Within r²SCAN, tetragonal SmRh$_2$InBi (space group I4mm, No. 107) (remark: doubtful: it includes the strain energy of another functional's geometry) is found to have a ΔH$_f$ of -0.49 eV/atom. tetragonal perovskite PbTiO$_3$ was studied in PBE0, where its calculated smallest direct gap equals 4.584 eV. Within GGA-PBEsol, monoclinic HfZrO$_4$ (space group Pc, No. 7) (+1% biaxial strain in the (001) plane) is found to have an a-axis length of 5.098 Å, a unit cell dimension b of 5.077 Å, a c of 5.194 Å, a density of 8.244 g/cm³, an average nearest-neighbor distance of 2.070 Å and a distance from oxygen to the closest atom in its first coordination shell of 2.041 Å. tetragonal InAlSb$_2$ (space group P$\bar{4}$m2, No. 115) was studied in PBE+D3(BJ), where its lowest zone-centre optic mode frequency (negative when imaginary) equals 47.48 cm-1. orthorhombic In$_2$PAs (space group Ima2, No. 46) was studied in GGA-PBEsol (remark: doubtful: the gap is so narrow that the bands may be crossed or inverted), where its calculated VBM–CBM gap equals 0.03 eV. Within r²SCAN, cubic CaF$_2$ is found to have an ε(0) of 7.2. In the lab, CaF2 (Fm-3m) shows a static permittivity of 6.79 (fluorite, at radio frequencies). Ga2AlAs3 (space group Imm2) (+1.6% uniaxial strain along [010], other dimensions held) was studied in GGA-PBEsol (remark: without LO-TO splitting), where its highest phonon wavenumber at q = 0 (without LO–TO splitting) equals 348 cm-1. trigonal Ag$_2$CuAl (space group P3m1, No. 156) (at 2.5 GPa) was studied in SCAN, where its calculated VBM–CBM gap equals 0.00 eV. Within Stillinger-Weber (force field), rhombohedral Cd$_2$Hg$_5$S$_7$ (space group R3m, No. 160) is found to have a Hill shear modulus of 28.56 GPa, a Young's modulus E in the Hill approximation of 74.93 GPa, an elastic modulus C$_{11}$ of 107.7 GPa, an elastic modulus C$_{12}$ of 46.84 GPa, an elastic modulus C$_{13}$ of 43.96 GPa and an elastic modulus C$_{33}$ of 112.0 GPa. Sr5Cr5O14 (space group P-3m1) was studied in PBE+U, where its mean atomic volume equals 13.6 Å3/atom. A 2D sheet of GeAs$_2$STe$_3$ was studied in HSE06@PBE (remark: doubtful: the step to a band edge, which was taken from another method's bands, may not hold here), where its calculated VBM–CBM gap equals 0.26 eV. Within GFN1-xTB (tight binding), orthorhombic TaNbW$_2$Se$_8$ (space group Pmm2, No. 25) (-0.8% biaxial strain in the (010) plane) is found to have a density of electronic states g(E) within roughly 0.4 eV on either side of the Fermi level of 0.483 states/eV per atom, an E$_{strained}$ − E$_{unstrained}$ of 1.326 meV/atom and a ⟨σ$_∥$⟩ (tension positive) of -1.359 GPa. Within GGA-PBEsol, monoclinic HfO$_2$ (space group C2/m, No. 12) (remark: doubtful: it includes the strain energy of another functional's geometry) is found to have a ΔH$_f$ of -3.57 eV/atom. Experimentally, HfO2 (phase not stated) has a formation enthalpy of -1114 kJ/mol, or -3.849 eV/atom (298 K). NbMoGe2Si2 (space group F222) was studied in PET-OMat-S (machine-learned potential), where its Hill shear modulus equals 105.5 GPa, its Young's modulus E in the Hill approximation equals 261.9 GPa, its Poisson's ratio (Voigt–Reuss–Hill average) equals 0.241, its v$_L$ (polycrystal) equals 6.577 km s⁻¹, its shear sound speed (polycrystalline) equals 3.840 km s⁻¹ and its elastic-constant Debye temperature T$_D$ equals 513.0 K. Within GGA-PBEsol, ZrGeO4 (space group P21/m) (at 6 GPa) is found to have a mean atomic volume of 10.7 Å3/atom. Experimentally, ZrGeO4 (I41/a) at ambient pressure has a volume of 10.41 Å³/atom (diffraction). Within PET-OMat-S (machine-learned potential), orthorhombic PdPt$_2$Ni$_2$ (space group Imm2, No. 44) is found to have a mean atomic volume of 13.8 Å3/atom. tetragonal BaSnO$_2$ (space group P4mm, No. 99) was studied in r2SCAN+rVV10, where its lowest zone-centre optic mode frequency (negative when imaginary) equals 137.4 cm-1. Within GGA-PBEsol, trigonal CdZnSeTe (space group P3m1, No. 156) (+0.8% uniaxial strain along [11-20]) is found to have an E$_{strained}$ − E$_{unstrained}$ of 0.172 meV/atom and an applied uniaxial stress (σ > 0 for tension) of 0.326 GPa. Within PET-OMat-S (machine-learned potential), rhombohedral TiBi$_2$AlO$_6$ (space group R$\bar{3}$, No. 148) (+1.2% biaxial strain in the (0001) plane) is found to have a mean atomic volume of 12.1 Å3/atom. Within MACE-MPA-0 (machine-learned potential), rhombohedral LiRu$_2$CuO$_6$ (space group R32, No. 155) is found to have a lowest zone-centre optic mode frequency (negative when imaginary) of -189.6 cm-1. Within PBEsol+D3(BJ), Ga4TeSe3 (space group P3m1) (-1.5% uniaxial strain along [1-100]) is found to have a calculated smallest direct gap of 0.375 eV. Within r²SCAN, Sn2ZrTiO6 (space group Amm2) (+1.5% biaxial strain in the (001) plane) is found to have an E$_{strained}$ − E$_{unstrained}$ of 4.831 meV/atom and a ⟨σ$_∥$⟩ (tension positive) of 3.936 GPa. Within PBE0@PBE, rhombohedral Ga$_3$AlO$_6$ (space group R3, No. 146) (+1.5% biaxial strain in the (0001) plane) is found to have a calculated smallest direct gap of 5.138 eV. In experiments on Al0.5Ga1.5O3 (alloy, monoclinic beta, C2/m), the band gap is 5.15 eV (film, XPS energy loss onset). tungstenite (WS$_2$) (space group P6$_3$/mmc, No. 194) was studied in rVV10, where its mean atomic volume equals 18.6 Å3/atom. In experiments on WS2 (P63/mmc), the volume is 17.68 Å³/atom (diffraction). Within GGA-PBEsol, rhombohedral BaAg$_2$Ga (space group R$\bar{3}$m, No. 166) (+1.5% biaxial strain in the (0001) plane) is found to have a perpendicular strain ε$_⊥$ along the (0001) normal of -1.065 %. Within GGA-PBE, Sr4HgSnS6 (space group P-3m1) is found to have a mean atomic volume of 26.4 Å3/atom. tetragonal K$_2$La$_2$V$_3$O$_{10}$ (space group I4/mmm, No. 139) was studied in GGA-PBE, where its density equals 5.056 g/cm³, its average nearest-neighbor distance equals 2.061 Å, its a-axis length equals 3.883 Å, its c equals 29.14 Å and its first-shell ⟨d⟩ at the V site equals 1.883 Å. Within GGA-PBE, monoclinic HfPtS$_4$ (space group P2/m, No. 10) (-2.4% biaxial strain in the (100) plane) is found to have a CBM effective mass of 0.43 mₑ. Within r2SCAN+rVV10, cubic MoSi (space group P2$_1$3, No. 198) is found to have a calculated VBM–CBM gap of 0.00 eV. tetragonal GeTiO$_3$ (space group P4mm, No. 99) was studied in PBE0, where its calculated VBM–CBM gap equals 3.81 eV. Within GGA-PBEsol, monoclinic H$_2$HgSiO$_4$ (space group Pm, No. 6) is found to have a CBM effective mass of 0.31 mₑ. Fe2Co2PtNi (space group P4mm) was studied in SCAN (remark: doubtful: it includes the strain energy of another functional's geometry), where its ΔH$_f$ equals -0.21 eV/atom.